Computed values

| Crystal | Symmetry | System | Method | Remark | Highest-frequency Γ mode without LO–TO splitting [cm-1] | measured |
|---|---|---|---|---|---|---|
| Ti2ZnSn | Pmmm | under 1.5 GPa | GGA-PBEsol | without LO-TO splitting | 272 | - |
| LiInSnO4 | Pmc2_1 | - | SevenNet-l3i5 (machine-learned potential) | without LO-TO splitting | 649 | - |
| Pb2HfTiO6 | Pmm2 | - | GGA-PBE | without LO-TO splitting | 706 | - |
| Na3NbO8 | I-42m | - | GGA-PBEsol | without LO-TO splitting | 904 | - |
| Mo2CrN3 | Cmc2_1 | - | PET-OMat-S (machine-learned potential) | without LO-TO splitting | 624 | - |
| NiSi2 | Fm-3m | - | GGA-PBE | without LO-TO splitting | 317 | - |
| gallium monosulfide (GaS) | - | ultrathin sheet | PBE+D3(BJ) | without LO-TO splitting | 358 | - |
| CdHgSSe | P3m1 | - | GGA-PBE | without LO-TO splitting | 257 | - |
| wurtzite cadmium(II) sulfide | - | ε_biax = +2% in the (10-10) plane | vdW-DF-cx | without LO-TO splitting | 289 | CdS (F-43m): highest zone-centre phonon 246 cm⁻¹ (film, 4.1 nm, 100 K, in situ resonant Raman) |
| Sc3BN4 | Cmc21 | - | r2SCAN meta-GGA | without LO-TO splitting | 1047 | - |
| Sr2ScTaO6 | Amm2 | - | SevenNet-l3i5 (machine-learned potential) | without LO-TO splitting | 769 | - |
| Ba2TaIrO6 | P4/mmm | - | MACE-MPA-0 (machine-learned potential) | without LO-TO splitting | 639 | - |
| HfTiO4 | I-4m2 | -0.75% biaxial strain in the (001) plane | GGA-PBE | without LO-TO splitting | 677 | - |
| tetragonal platinous sulfide | - | ε_biax = -0.75% in the (001) plane | GFN1-xTB (tight binding) | doubtful: it relaxed to a cell whose proportions differ from the given one's by over 8%; without LO-TO splitting | 369 | - |
| alpha-GeTe | R3m | +1.5% uniaxial strain along [11-20], other dimensions held | DFT-LDA | without LO-TO splitting | 134 | unstrained GeTe (rhombohedral, R3m): highest zone-centre phonon 122 cm⁻¹ (A1 mode, Raman) |
| BeZnS2 | I-42d | - | GGA-PBE | without LO-TO splitting | 545 | - |
| NiPd3 | Pm-3m | - | GGA-PBEsol | without LO-TO splitting | 242 | - |
| Ta2W3C2N3 | Pm | - | SevenNet-l3i5 (machine-learned potential) | without LO-TO splitting | 645 | - |
| Mg2HfGeO6 | R3 | - | MACE-MPA-0 (machine-learned potential) | without LO-TO splitting | 666 | - |
| ordered Mg0.5Zn0.5Te | P-4m2 | ε_biax = +2% in the (001) plane | GGA-PBEsol | without LO-TO splitting | 264 | - |
| ordered Ta0.5Nb0.5N | P3m1 | - | PET-MAD-S 1.6 (machine-learned potential) | without LO-TO splitting | 703 | - |
| 1T-TaSe2 | P-3m1 | -1% biaxial strain in the (0001) plane | rev-vdW-DF2 | without LO-TO splitting | 266 | - |
| 4H-metallic silver | - | uniaxial [1-100] strain of +1.5%, laterally clamped | MACE-MPA-0 (machine-learned potential) | without LO-TO splitting | 142 | - |
| CrNbCN | R3m | - | PET-OMat-S (machine-learned potential) | without LO-TO splitting | 643 | - |
| omega-phase titanium | - | - | EAM (force field) | without LO-TO splitting | 285 | - |
| TiNiCuLi | P4mm | - | MACE-MPA-0 (machine-learned potential) | doubtful: it relaxed to a cell whose proportions differ from the given one's by over 8%; without LO-TO splitting | 352 | - |
| BN | Fmm2 | -2.4% uniaxial strain along [100] | DFT-LDA | without LO-TO splitting | 1461 | unstrained BN (hexagonal, P63/mmc): highest zone-centre phonon 1370 cm⁻¹ (Lorentz oscillator parameters from literature infrared data) |
| ordered Zr0.5Ti0.5 | Pm-3m | - | DFT-LDA | without LO-TO splitting | 209 | - |
| In2GaSb3 | P3m1 | - | PET-OMAD-S (machine-learned potential) | without LO-TO splitting | 201 | - |
| CoNiCu2 | Pmm2 | - | EAM (force field) | without LO-TO splitting | 302 | - |
| SrPbTi2O6 | Imm2 | - | GGA-PBEsol | without LO-TO splitting | 814 | - |
| ordered Ga0.5Al0.5As | P3m1 | - | PET-OMAD-S (machine-learned potential) | without LO-TO splitting | 348 | - |